Calculated properties

With r²SCAN+D4, we obtain for trigonal ZrAg<sub>2</sub>Cl<sub>6</sub> in P-31m a volume of 24 Å³ per atom. With r2SCAN, we obtain for tetragonal OsNb<sub>3</sub> in P4/mmm a volume of 17 Å³ per atom. Measurements on OsNb3 (Pm-3n) find a volume of 16.93 Å³/atom (diffraction). Calculations on Hf5Si3C in P63/mcm with r²SCAN+rVV10 yield a volume of 16 Å³ per atom. With PBEsol, we obtain for trigonal PbLu<sub>2</sub>CaPo<sub>2</sub> in P-3m1 a volume of 30 Å³ per atom. With r2SCAN, we obtain for B20 cobalt monosilicide in P2<sub>1</sub>3 a volume of 11 Å³ per atom. Calculations on ZrIBr in Pnma with r²SCAN+rVV10 yield a volume of 29 Å³ per atom. With PBEsol, we obtain for cubic Ru<sub>2</sub>NbTi in Fm-3m a volume of 15 Å³ per atom. With r2SCAN, we obtain for SrRh2Bi2 in I4/mmm a volume of 25 Å³ per atom. Calculations on trigonal In<sub>2</sub>Mg<sub>2</sub>SeS<sub>4</sub> in P-3m1 with optB86b-vdW yield a volume of 23 Å³ per atom. With r²SCAN+rVV10, we obtain for orthorhombic NbCa<sub>2</sub>N<sub>3</sub> in Cmc2<sub>1</sub> a volume of 14 Å³ per atom. With r2SCAN, we obtain for tetragonal Li<sub>2</sub>NaAsS<sub>4</sub> in I-42m a volume of 21 Å³ per atom. Calculations on cubic Ga<sub>2</sub>In<sub>6</sub>PtO<sub>8</sub> in Fm-3m with r²SCAN+rVV10 yield a volume of 15 Å³ per atom. Calculations on orthorhombic ZrHg<sub>4</sub>Cl<sub>5</sub> in Cmmm with r²SCAN+rVV10 yield a volume of 29 Å³ per atom. With r²SCAN+rVV10, we obtain for 1T-niobium diselenide a volume of 22 Å³ per atom. Experiment gives NbSe2 (P-6m2) a volume of 21.56 Å³/atom (diffraction). Calculations on rhombohedral Cu<sub>3</sub>Na<sub>3</sub>P<sub>2</sub> in R-3m with r2SCAN yield a volume of 18 Å³ per atom. With r2SCAN, we obtain for YAB (YAB) in R32 a volume of 9 Å³ per atom. Measurements on YAl3(BO3)4 (R32) find a volume of 9.02 Å³/atom (diffraction).